rock-salt NaCl: theory against experiment

### Bulk modulus
| source | value | notes |
|---|---|---|
| experiment | 23.8 GPa | 302 K, ultrasonic |
| experiment | 24 GPa | rock salt |
| experiment | 25 GPa | halite |
| experiment | 26.6 GPa | 4.2 K |
| BEEF-vdW | 23.9 GPa | calculated |
| PBE+D3(BJ) | 28.18 GPa | calculated |
| SevenNet-0 (machine-learned potential) | 25.58 GPa | calculated |
| DFT (r2SCAN) | 28 GPa | calculated |
| DFT (LDA) | 32.2 GPa | calculated |
| PET-OMAD-S (machine-learned potential) | 25.22 GPa | calculated |
| HSE06+D3 | 30.3 GPa | calculated |
| hybrid DFT (HSE06) | 25 GPa | calculated |
| DFT (PBEsol) | 25.99 GPa | calculated |
| revPBE+D3 | 26.5 GPa | calculated |
| DFT (PBE) | 23.77 GPa | calculated |
| r2SCAN+D4 | 28.2 GPa | calculated |
| r2SCAN, Reuss's bound at 300 K | 23.6 GPa | calculated |
| PBE0 | 25.1 GPa | calculated |

### C11
| source | value | notes |
|---|---|---|
| experiment | 48.7 GPa | single crystal, 300 K |
| experiment | 48.6 GPa | single crystal, 298 K |
| DFT (LDA) | 70.65 GPa | calculated |
| PET-OMat-S (machine-learned potential) | 46.78 GPa | calculated |
| RPBE | 36.8 GPa | calculated |
| DFT (r2SCAN) | 59.7 GPa | calculated |
| revPBE+D3 | 62.4 GPa | calculated |
| PBEsol+SOC | 55.34 GPa | calculated |
| optB86b-vdW | 59.1 GPa | calculated |
| MACE-MPA-0 (machine-learned potential) | 42.82 GPa | calculated |
| hybrid DFT (HSE06) | 50.7 GPa | calculated |
| PBE0 | 51.2 GPa | calculated |
| BEEF-vdW | 49.4 GPa | calculated |
| rVV10 | 62.1 GPa | calculated |
| DFT (PBE) | 47.49 GPa | calculated |
| PBEsol+D3(BJ) | 71.14 GPa | calculated |

### Shear modulus
| source | value | notes |
|---|---|---|
| experiment | 14.5 GPa | rocksalt |
| experiment | 14.71 GPa | 300 K, isotropic average from single-crystal constants |
| experiment | 14.7 GPa | 295 K, Voigt-Reuss-Hill average of measured elastic constants |
| PBE+D3(BJ) | 16.66 GPa | calculated |
| PBE+D3 | 15.31 GPa | calculated |
| vdW-DF-cx | 15.5 GPa | calculated |
| r2SCAN+D4 | 17.6 GPa | calculated |
| r2SCAN+D3 | 18.4 GPa | calculated |
| r2SCAN0 | 17.2 GPa | calculated |
| revTPSS | 15.2 GPa | calculated |
| DFT (PBEsol) | 15.28 GPa | calculated |
| revPBE | 12.4 GPa | calculated |
| hybrid DFT (HSE06) | 15.3 GPa | calculated |
| DFT (PBE) | 14.28 GPa | calculated |
| DFT (r2SCAN) | 17.1 GPa | calculated |
| PBE0 | 15.4 GPa | calculated |
| rVV10 | 16.6 GPa | calculated |

### LO phonon
| source | value | notes |
|---|---|---|
| experiment | 265 cm⁻¹ | - |
| experiment | 264 cm⁻¹ | cubic |
| revPBE+D3 | 267 cm⁻¹ | calculated |
| r2SCAN+D4 | 265 cm⁻¹ | calculated |
| hybrid DFT (HSE06) | 254 cm⁻¹ | calculated |
| r2SCANh | 263 cm⁻¹ | calculated |
| DFT (PBEsol) | 255 cm⁻¹ | calculated |
| DFT (PBE) | 246 cm⁻¹ | calculated |
| HSEsol | 261 cm⁻¹ | calculated |
| r2SCAN+rVV10 | 269 cm⁻¹ | calculated |
| r2SCAN0 | 265 cm⁻¹ | calculated |
| DFT (LDA) | 270 cm⁻¹ | calculated |
| B3LYP | 248 cm⁻¹ | calculated |
| r2SCAN+D3 | 270 cm⁻¹ | calculated |
| DFT (r2SCAN) | 260 cm⁻¹ | calculated |
| PBE0 | 255 cm⁻¹ | calculated |

### Formation energy
| source | value | notes |
|---|---|---|
| experiment | -411.15 kJ/mol, or -2.1306 eV/atom | formation enthalpy, 298.15 K |
| experiment | -411.2 kJ/mol, or -2.131 eV/atom | formation enthalpy, 298 K, Kubaschewski thermochemical tables |
| experiment | -411.4 kJ/mol, or -2.132 eV/atom | formation enthalpy, 298 K |
| experiment | -411 kJ/mol, or -2.13 eV/atom | formation enthalpy, 298 K, bomb calorimetry |
| PBE+D3(BJ) | -1.979 eV/atom | calculated |
| PBE0 | -1.953 eV/atom | calculated |
| r2SCAN+D4 | -2.134 eV/atom | calculated |
| PBE+D4 | -1.942 eV/atom | calculated |
| MACE-MPA-0 (a learned potential that was trained on PBE), at its own relaxed structure and not DFT's | -1.81 eV/atom | calculated |
| DFT (PBE) | -1.847 eV/atom | calculated |
| DFT (r2SCAN) | -2.098 eV/atom | calculated |
| optB86b-vdW | -2.014 eV/atom | calculated |
| hybrid DFT (HSE06) | -1.943 eV/atom | calculated |
| revPBE+D3 | -2.018 eV/atom | calculated |
| DFT (LDA) | -2.019 eV/atom | calculated |
| rVV10 | -2.018 eV/atom | calculated |
| r2SCAN0 | -2.127 eV/atom | calculated |
| DFT (PBEsol) | -1.848 eV/atom | calculated |

### C44
| source | value | notes |
|---|---|---|
| experiment | 12.7 GPa | NaCl structure, 298 K, adiabatic |
| experiment | 12.6 GPa | single crystal, 298 K, adiabatic |
| experiment | 12.8 GPa | cubic, single crystal, 298 K, adiabatic |
| experiment | 12.66 GPa | single crystal, 300 K |
| hybrid DFT (HSE06) | 13.1 GPa | calculated |
| PBE0 | 13.1 GPa | calculated |
| AM05 | 11.9 GPa | calculated |
| PBE+D3 | 12.5 GPa | calculated |
| SevenNet-l3i5 (machine-learned potential) | 12.41 GPa | calculated |
| PBE+D3(BJ) | 12.5 GPa | calculated |
| revPBE | 11.9 GPa | calculated |
| DFT (PBEsol) | 11.93 GPa | calculated |
| revPBE+D3 | 11.8 GPa | calculated |
| DFT (LDA) | 12.87 GPa | calculated |
| BEEF-vdW | 13.2 GPa | calculated |
| PET-OMAD-S (machine-learned potential) | 12.23 GPa | calculated |
| HSEsol | 12.9 GPa | calculated |
| DFT (PBE) | 12.28 GPa | calculated |

### Volume
| source | value | notes |
|---|---|---|
| experiment | 22.42 Å³/atom | 295 K, diffraction |
| experiment | 22.43 Å³/atom | 298 K, diffraction |
| experiment | 22.43 Å³/atom | diffraction |
| experiment | 22.19 Å³/atom | diffraction |
| PBE0 | 22.54 Å³/atom | calculated |
| r2SCANh | 22.02 Å³/atom | calculated |
| rSCAN | 21.88 Å³/atom | calculated |
| DFT (PBEsol) | 21.99 Å³/atom | calculated |
| vdW-DF3-opt2 | 21.86 Å³/atom | calculated |
| optB88-vdW | 21.87 Å³/atom | calculated |
| PET-MAD (a learned potential that was trained on r2SCAN), at its own relaxed structure and not DFT's | 22.02 Å³/atom | calculated |
| PBEsol+SOC | 22 Å³/atom | calculated |
| DFT (r2SCAN) | 21.88 Å³/atom | calculated |
| SevenNet-0 (machine-learned potential) | 23 Å³/atom | calculated |
| hybrid DFT (HSE06) | 22.59 Å³/atom | calculated |
| PET-MAD-S 1.6 (machine-learned potential) | 21.98 Å³/atom | calculated |
| TPSS | 22.94 Å³/atom | calculated |
| DFT (LDA) | 20.54 Å³/atom | calculated |

### TO phonon
| source | value | notes |
|---|---|---|
| experiment | 164 cm⁻¹ | 300 K, reststrahlen frequency |
| experiment | 21.1 meV, or 170 cm⁻¹ | 300 K |
| experiment | 163 cm⁻¹ | infrared absorption maximum |
| experiment | 164.6 cm⁻¹ | - |
| MS2 | 165 cm⁻¹ | calculated |
| DFT (PBE) | 151 cm⁻¹ | calculated |
| DFT (PBEsol) | 166 cm⁻¹ | calculated |
| HSEsol | 169 cm⁻¹ | calculated |
| r2SCAN+D4 | 178 cm⁻¹ | calculated |
| HSE06+D3 | 188 cm⁻¹ | calculated |
| DFT (LDA) | 189 cm⁻¹ | calculated |
| PET-MAD, harmonic, on a structure that the potential relaxed and DFT didn't | 173 cm⁻¹ | calculated |
| PBE0 | 158 cm⁻¹ | calculated |
| optB88-vdW | 175 cm⁻¹ | calculated |
| revTPSS | 163 cm⁻¹ | calculated |
| DFT (r2SCAN) | 174 cm⁻¹ | calculated |
| hybrid DFT (HSE06) | 157 cm⁻¹ | calculated |
| vdW-DF2 | 163 cm⁻¹ | calculated |

### Band gap
| source | value | notes |
|---|---|---|
| experiment | 8.5 eV | NaCl type |
| experiment | 8.6 eV | 298 K |
| experiment | 8.8 eV | cubic |
| HISS, on the r2SCAN structure | 7.29 eV | calculated |
| mBJ, on the r2SCAN structure | 8.32 eV | calculated |
| GW (G0W0@PBEsol) | 8.02 eV | calculated |
| mBJ | 8.27 eV | calculated |
| GW (G0W0@LDA) | 8.08 eV | calculated |
| PBE0 | 7.18 eV | calculated |
| HSE06, on the r2SCAN structure | 6.55 eV | calculated |
| GW (G0W0@r2SCAN) | 8.62 eV | calculated |
| DFT (LDA) | 5.04 eV | calculated |
| GW (G0W0@PBE) | 8.07 eV | calculated |
| DFT (r2SCAN) | 6.01 eV | calculated |
| revPBE+SOC | 5.40 eV | calculated |
| hybrid DFT (HSE06) | 6.56 eV | calculated |
| HSE06 with spin-orbit coupling, on the r2SCAN structure | 6.51 eV | calculated |

### C66
| source | value | notes |
|---|---|---|
| experiment | 12.8 GPa | single crystal |
| DFT (PBEsol) | 12.1 GPa | calculated |
| DFT (r2SCAN) | 13.7 GPa | calculated |
| r2SCANh | 13.7 GPa | calculated |
| DFT (LDA) | 12.9 GPa | calculated |
| hybrid DFT (HSE06) | 13.1 GPa | calculated |
| optB86b-vdW | 12.7 GPa | calculated |
| BLYP | 12.7 GPa | calculated |
| SCAN | 14.6 GPa | calculated |
| vdW-DF3-opt2 | 12.9 GPa | calculated |
| vdW-DF-cx | 12 GPa | calculated |
| r2SCAN+D3 | 13.9 GPa | calculated |
| PBE0 | 13.1 GPa | calculated |
| AM05 | 11.9 GPa | calculated |
| DFT (PBE) | 12.4 GPa | calculated |